DFT results

Within CHGNet 0.3.0 (machine-learned potential), Co1 Ir7 Ru4 in C2 (-3.6% uniaxial strain parallel to [010]) is found to have a strain energy Es of 15.67 meV per atom and a uniaxial stress σ (positive in tension) of -10.60 GPa.
Within WC, Al3 Fe2 Mn1 in Cmmm is found to have a near-Fermi-level density of states (DOS, window half-width ≈ 0.2 eV) of 0.911 states/eV per atom, a spin polarization near the Fermi level of -69.35 % and a highest spin moment of any atom of 2.125 μB.
Within GGA-PBEsol, Cu2 Ni1 Sn1 in P4/mmm (-1.5% uniaxial strain parallel to [110]) is found to have a calculated electronic band gap of 0.00 eV.
pyrite-type platinum pernitride (biaxial ε∥ = +0.8%, (001) plane) was studied in TASK, where its calculated lowest direct bandgap equals 1.872 eV.
Within GFN1-xTB (tight binding), Al2 As1 In1 P2 in P3m1 is found to have a Voigt–Reuss–Hill shear modulus of 23.95 GPa, a modulus of elasticity (Hill average) of 64.04 GPa, a second-order elastic constant C11 of 100.6 GPa, a second-order elastic constant C12 of 50.45 GPa, a second-order elastic constant C13 of 39.29 GPa and a second-order elastic constant C33 of 130.9 GPa.
Within evGW@r2SCAN, Zn3Al2Se6 in R3 is found to have a calculated lowest direct bandgap of 3.541 eV.
CsInSe in P4/nmm was studied in r2SCAN meta-GGA, where its median energy of optical excitations equals 3.557 eV.
Measurements on LaNi5 (P6/mmm) find a band gap of 0 eV (Haucke compound, a metal, no gap). Within GGA-PBEsol, CaCu5-type lanthanum pentanickel is found to have a calculated electronic band gap of 0.00 eV.
In experiments on C10Cl8 (P21/c), the volume is 17.53 Å³/atom (100 K, diffraction). Within r2SCAN+D3(BJ), C10Cl8 in P21/c is found to have a V/N of 18.1 Å³ per atom.
F3 In1 Nb1 in Pm-3m was studied in LDA (VWN), where its calculated electronic band gap equals 0.00 eV.
Cd3 Mg1 Se5 Te1 Zn2 in Cm was studied in HSE06 hybrid DFT, where its calculated electronic band gap equals 1.86 eV.
Cr3 W2 in C2/m was studied in GGA-PBEsol, where its θD^el equals 445.9 K.